First-principles data

rhombohedral carbonyl sulfide (COS) (#160) by MACE-MPA-0+D3(BJ) (machine-learned potential) (remark: without LO-TO splitting) => top zone-centre optical mode 1983 1/cm; vs observed: COS (R3m): highest zone-centre phonon 2004 cm⁻¹ (film, 65 K, infrared transmission at normal incidence)
monoclinic cadmium metastannate (CdSnO3) (#11) by MACE-MPA-0 (machine-learned potential) (remark: without LO-TO splitting) => top zone-centre optical mode 623 1/cm
tetragonal BaCuGe2Ru (#119) by PBEsol (remark: without LO-TO splitting) => top zone-centre optical mode 261 1/cm
trigonal Ge4Si3Sn (#156) by PBEsol (remark: without LO-TO splitting) => top zone-centre optical mode 447 1/cm
trigonal KSTl (#156) by PBEsol (remark: without LO-TO splitting) => top zone-centre optical mode 215 1/cm
hexagonal aluminum diboride (AlB2) (#191), +0.5% [0001] uniaxial strain by MACE-MPA-0 (machine-learned potential) (remark: without LO-TO splitting) => top zone-centre optical mode 641 1/cm; vs observed: unstrained AlB2 (hexagonal AlB2-type, P6/mmm): highest zone-centre phonon 980 cm⁻¹ (Raman scattering)
tetragonal FeMn4 (#87), with the lattice vectors of FeNi4 by SevenNet-0 (machine-learned potential) (remark: without LO-TO splitting) => top zone-centre optical mode 257 1/cm
tetragonal AgZnZr (#107) by PBEsol (remark: without LO-TO splitting) => top zone-centre optical mode 187 1/cm
TiTa4 (R-3m), -2.4% biaxial strain in the (0001) plane by HSE06 (remark: without LO-TO splitting) => top zone-centre optical mode 186 1/cm
tetragonal La2MgOY (#123) by MACE-MPA-0 (machine-learned potential) (remark: without LO-TO splitting) => top zone-centre optical mode 336 1/cm
hexagonal LaMgZn (#189) by r2SCAN (remark: without LO-TO splitting) => top zone-centre optical mode 254 1/cm
delafossite copper aluminum oxide (#166) by PBEsol (remark: without LO-TO splitting) => top zone-centre optical mode 752 1/cm; vs observed: highest zone-centre phonon 767 cm⁻¹ (delafossite, powder, Raman spectroscopy)
tetragonal LiPtTi4 (#123) by PET-OMat-S (machine-learned potential) (remark: without LO-TO splitting) => top zone-centre optical mode 379 1/cm
orthorhombic Au5Mn (#65), with the lattice vectors of MnPd5 by r2SCAN (remark: without LO-TO splitting) => top zone-centre optical mode 232 1/cm
tetragonal MnNb2 (#140) by HISS (remark: without LO-TO splitting) => top zone-centre optical mode 329 1/cm
Ti2SiC (P4/mmm), +0.5% uniaxial strain along [100] by LDA (remark: without LO-TO splitting) => top zone-centre optical mode 562 1/cm
rhombohedral Ba2FN (#166) by PBEsol (remark: without LO-TO splitting) => top zone-centre optical mode 388 1/cm
cubic Hf3MgP4 (#221) by PBEsol (remark: without LO-TO splitting) => top zone-centre optical mode 342 1/cm
rhombohedral Cd3Hg2S3Te2 (#160) by PBEsol (remark: without LO-TO splitting) => top zone-centre optical mode 281 1/cm
trigonal As3In4P (#156) by PET-OMat-S (machine-learned potential) (remark: without LO-TO splitting) => top zone-centre optical mode 292 1/cm
alpha-quartz germanium dioxide (#152) by PET-OMAD-S (machine-learned potential) (remark: without LO-TO splitting) => top zone-centre optical mode 898 1/cm; vs observed: highest zone-centre phonon 960 cm⁻¹ (Raman)
BaRu2Sb2 (I4/mmm) by PBEsol (remark: without LO-TO splitting) => top zone-centre optical mode 244 1/cm
Mg2Sc2Cu4B (I4/mmm) by PET-OMat-S (machine-learned potential) (remark: without LO-TO splitting) => top zone-centre optical mode 554 1/cm
rhombohedral AlI6In2Rb (#146) by r2SCAN (remark: without LO-TO splitting) => top zone-centre optical mode 212 1/cm